DFT results

Calculations on MgFeMo2O8 in P1 with r2SCAN+U yield a mean atomic volume of 12.9 Å³/atom. With r2SCAN, we obtain for Cs2CaFe(CN)6 in Fm-3m a mean atomic volume of 20.1 Å³/atom. With vdW-DF-cx, we obtain for NbBr4F in I-4 a calculated min. direct gap of 1.82 eV. Calculations on LuCoGa in Pnma with r2SCAN yield a mean atomic volume of 16.4 Å³/atom. With PBE, we obtain for TiMo8Pt in P4mm a B_0 of 239 GPa. Calculations on RbKFe4O8 in R3 with r2SCAN yield an E_f of -1.59 eV/atom. With r2SCAN, we obtain for CeNi4Tl in F-43m (remark: the magnetic order is undecided) a magnetization M of 0.07 μB/atom. With rev-vdW-DF2, we obtain for cesium tin fluoride in Cmcm a ρ_calc of 4.31 g/cm³ and an E_hull (compound itself excluded from the hull) of 16 meV atom⁻¹. Calculations on MgMnF4 in Cmc21 with PBE yield a calculated energy gap of 2.57 eV. Calculations on NaInTe2 in I4/mcm with r2SCAN+rVV10 yield a mean atomic volume of 30.9 Å³/atom. Experimentally, it has a volume of 31.53 Å³/atom (diffraction). With r2SCAN, we obtain for TlFe2S3 in P21/m a ρ_calc of 4.94 g/cm³ and an E_hull (compound itself excluded from the hull) of -21 meV atom⁻¹. In experiments on TlFe2S3 (picotpaulite), the density is 5.23 g/cm³. Calculations on ScTcSn4 in I4/mcm with r2SCAN yield a ρ_calc of 7.70 g/cm³, an E_hull (compound itself excluded from the hull) of -62 meV atom⁻¹, an energy of cohesion of 4.19 eV/atom and a total DOS at the Fermi energy of 0.18 per eV per atom. With r2SCAN, we obtain for V2O5 in Cc a ρ_calc of 3.20 g/cm³ and an energy of cohesion of 5.83 eV/atom. In the lab, V2O5 (Pmmn) shows a density of 3.4 g/cm³ (given as relative density) and a cohesive energy of 5.68 eV per atom (atomization enthalpy at 298 K, from measured heats, thermochemical cycle). Calculations on orthorhombic LaFeO3 in Pnma (transition: Néel) with r2SCAN+U fit to orders, Monte Carlo yield a T_N from exchange constants fitted to spin-configuration energies of 614 K. As measured, LaFeO3 (Pnma) has a Néel temperature of 750 K (thermomagnetic analysis). Calculations on Tl3TaO4 in P21 with HSE06 yield a calculated energy gap of 3.81 eV. With r2SCAN, we obtain for full-Heusler Co2TiGa a B_0 of 176 GPa. With r2SCAN, we obtain for vanadyl molybdate in P4/n (bands: r2scan) a frontier d-band width W of 1.22 eV, a largest hopping integral in the frontier d bands of 0.142 eV and a spread of the on-site energies of the frontier d orbitals of 0.00 eV. Calculations on Na3UF8 in I4/mmm with r2SCAN yield an E_f of -3.46 eV/atom. Calculations on rock-salt uranium nitride with PBE yield a magnetization M of 0.65 μB/atom. With r2SCAN+U, we obtain for VReBr6 in R-3 a calculated min. direct gap of 1.11 eV. With r2SCAN+rVV10, we obtain for CsSnAsSe4 in P-1 a magnetization M of 0.00 μB/atom. Calculations on lead bismuth oxyiodide in Cmcm with rev-vdW-DF2 yield a ρ_calc of 8.42 g/cm³ and an E_hull (compound itself excluded from the hull) of -60 meV atom⁻¹. With HSE06, we obtain for Ga3Al5O12 in R3 a calculated min. direct gap of 6.54 eV. Calculations on BaPtS in P213 with HSE06 yield a calculated min. direct gap of 1.37 eV. Calculations on Cr3SiN in Cmcm with r2SCAN yield a maximum local magnetic moment of 2.07 μ_B, a saturation magnetic polarisation J_s of 0.00 T and a magnitude of the spin polarisation P at the Fermi energy of 0.0 %. Calculations on K2AgTaS4 in Fddd with r2SCAN+rVV10 yield a magnetization M of 0.00 μB/atom. With r2SCAN, we obtain for GeW3O8 in P3m1 a B_0 of 226 GPa. Calculations on LuNiBe2Si in I4mm with r2SCAN yield a mean atomic volume of 13.3 Å³/atom. With r2SCAN+rVV10, we obtain for ReTcF8 in P4/mmm a ρ_calc of 6.06 g/cm³ and an energy of cohesion of 4.43 eV/atom. Calculations on Sr3BiO3Br3 in R3m with HSEsol yield a calculated min. direct gap of 5.49 eV, a ρ_calc of 5.26 g/cm³ and an E_hull (compound itself excluded from the hull) of 11 meV atom⁻¹. Calculations on OsVO4 in I41md with HSE06 yield a calculated energy gap of 1.36 eV. Calculations on Be2GaPTe2 in Imm2 (treated as non-magnetic) with r2SCAN yield a ρ_calc of 4.75 g/cm³ and an energy of cohesion of 3.53 eV/atom.